First-principles data

HSE06 predicts that Hf₂TiSiO₈ in I-4m2, #119 has a computed bandgap of 5.55 eV. PBEsol gives IrNi₇Si₈ in Cm, #8 (+1% equibiaxial strain in (001)) an a-axis lattice constant of 10.46 angstrom, a length of lattice vector b of 6.720 angstrom, a unit cell dimension c of 5.593 angstrom, a volumetric mass density of 6.993 g/cm³, an avg. NN distance rNN of 2.290 angstrom and a smallest first-neighbour distance of iridium of 2.350 angstrom. PBE predicts that cobalt monosilicide in F-43m, #216 has an E_f of 0.40 eV per atom. Experiment gives CoSi (FeSi type, P213) a formation enthalpy of -0.52 eV/atom. PW91 predicts that a 2D slab of WMoO₆ (uniaxial ε = -2.4% along the shortest lattice translation) (remark: doubtful) has an ionization potential (IP) of 8.10 eV. PBE gives zinc-blende GaP in F-43m (-1.2% biaxial strain in the (001) plane) (remark: without LO-TO splitting) a highest-frequency Γ mode without LO–TO splitting of 350 cm^-1. As measured, unstrained GaP (zinc blende, F-43m) has a highest zone-centre phonon of 367 cm⁻¹ (Raman spectroscopy). PBE+U gives LiYMnO4 in Pnma an a-axis lattice constant of 11.30 angstrom, a length of lattice vector b of 6.196 angstrom and a unit cell dimension c of 5.205 angstrom. WC predicts that BaSrAu₁₀ in P6/mmm, #191 (+1.6% strain along the [0001] axis, no transverse cell relaxation) has a near-Fermi-level density of states (DOS, window half-width ≈ 0.4 eV) of 0.347 states/eV per atom. Tersoff (force field) predicts that carborundum in Cm, #8 has a cell volume per atom of 12.1 Å³/atom. Measurements on SiC (R3m) find a volume of 10.35 Å³/atom (diffraction). LDA predicts that Ca₂ScNbO₆ in Pmm2, #25 (remark: doubtful: it includes the strain energy of another functional's geometry) has an E_f of -3.36 eV per atom. LDA predicts that spinel ZnIn2O4 in Fd-3m (remark: doubtful: it includes the strain energy of another functional's geometry) has an E_f of -1.73 eV per atom. PBE gives GaAlAsSb in R3m a modulus of rigidity (Hill average) of 34.03 GPa, a Young's modulus E in the Hill approximation of 84.55 GPa, a C11 of 106.2 GPa, a C12 of 31.98 GPa and a C13 of 25.72 GPa. PBEsol predicts that WCrO₄ in P-42₁m, #113 (+3% equibiaxial strain in (110)) has a near-Fermi-level density of states (DOS, window half-width ≈ 0.4 eV) of 0.205 states/eV per atom, a highest spin magnetic moment among all atomic sites of 1.597 Bohr magnetons, an elastic strain energy of 30.03 meV atom⁻¹ and an average in-plane normal stress (+ tensile, − compressive) of 15.12 GPa. PBEsol predicts that SnSiGe₂ in R3m, #160 (-0.5% equibiaxial strain in (10-10)) has a unit cell dimension c of 40.30 angstrom, a volumetric mass density of 4.929 g/cm³, an avg. NN distance rNN of 2.469 angstrom, a smallest first-neighbour distance of germanium of 2.381 angstrom, a longest Ge bond length in the first coordination shell of 2.638 angstrom and an out-of-plane strain normal to (10-10) of 0.314 %. PBEsol gives AuIn₃ in P6₃/mmc, #194 a volumetric mass density of 9.660 g/cm³, an avg. NN distance rNN of 2.923 angstrom, an a-axis lattice constant of 6.936 angstrom, a unit cell dimension c of 4.468 angstrom and a min. NN distance for Au of 2.923 angstrom. PBEsol gives Zn3InScO6 in R3m a cell volume per atom of 12.5 Å³/atom. PET-OMat-S (machine-learned potential) gives AgZr₂ in I4/mmm, #139 a cell volume per atom of 21.5 Å³/atom. Experimentally, it has a volume of 21.08 Å³/atom (diffraction). PBEsol predicts that Al₃P₂As in Imm2, #44 has a cell volume per atom of 21.2 Å³/atom. PBEsol gives H₂HfWO₆ in R-3, #148 an E_f of -2.05 eV per atom. PBEsol gives RuSi2 in Fm-3m (on the lattice of CoSi2) (remark: without LO-TO splitting) a highest-frequency Γ mode without LO–TO splitting of 396 cm^-1. PBE predicts that Sn3GeSi2N8 in Pm (-2% biaxial strain in the (001) plane) (remark: doubtful) has a reciprocal of the direction-averaged inverse hole effective mass of 1.836 m₀. PBE gives LaFeS₃ in Pm-3m, #221 (remark: doubtful: it includes the strain energy of another functional's geometry) an E_f of -1.09 eV per atom. rev-vdW-DF2 predicts that Ge₂SiC in P-6m2, #187 (pressure: 6 GPa) has a computed bandgap of 0.00 eV. PBE0@PBE predicts that hexagonal caesium magnesium chloride in P6₃/mmc, #194 (+1% equibiaxial strain in (0001)) has a computed lowest direct band-gap energy E_dir of 7.147 eV. Experiment gives unstrained CsMgCl3 (P63/mmc) a band gap of 8.5 eV. MACE-MPA-0 (machine-learned potential) gives Pt₃In in Pm-3m, #221 (at the lattice parameters of Ag₃In) (remark: without LO-TO splitting) a highest-frequency Γ mode without LO–TO splitting of 101 cm^-1. PET-OMat-S (machine-learned potential) gives LiFeS₂ in C2/m, #12 (remark: not the ground state) a K0 of 81 GPa. LDA predicts that Ge₉Si in I-4m2, #119 (shear strain of +2.25% between the [001] and [110] directions) has an elastic strain energy of 2.271 meV atom⁻¹ and a τ_shear of 1.464 GPa. RPBE predicts that Pb₂FeNbO₆ in Pmm2, #25 (magnetic ordering: ferromagnetic) (remark: doubtful: it includes the strain energy of another functional's geometry) has an E_f of -1.52 eV per atom. revPBE gives CoCuAl in Imma, #74 (pressure: 12 GPa) a near-Fermi-level density of states (DOS, window half-width ≈ 0.2 eV) of 0.546 states/eV per atom, a spin polarization near EF of -29.76 % and a highest spin magnetic moment among all atomic sites of 0.903 Bohr magnetons. r²SCAN gives MnFeSn₄ in I422, #97 (remark: doubtful) a cell volume per atom of 20.1 Å³/atom. rigid-ion Morse (force field) predicts that zirconium titanate in R-3m, #166 (pressure: 3 GPa) has a cell volume per atom of 10.4 Å³/atom. LDA gives MgHg₃Zn₂Te₆ in P3m1, #156 (remark: doubtful: it includes the strain energy of another functional's geometry) an E_f of -0.32 eV per atom. PBE predicts that Zn₃Bi in I4/mmm, #139 (at the lattice parameters of Zn₃Sn) has a near-Fermi-level density of states (DOS, window half-width ≈ 0.2 eV) of 0.300 states/eV per atom and a Fermi-surface average of vF of 13.30 10⁵ m/s.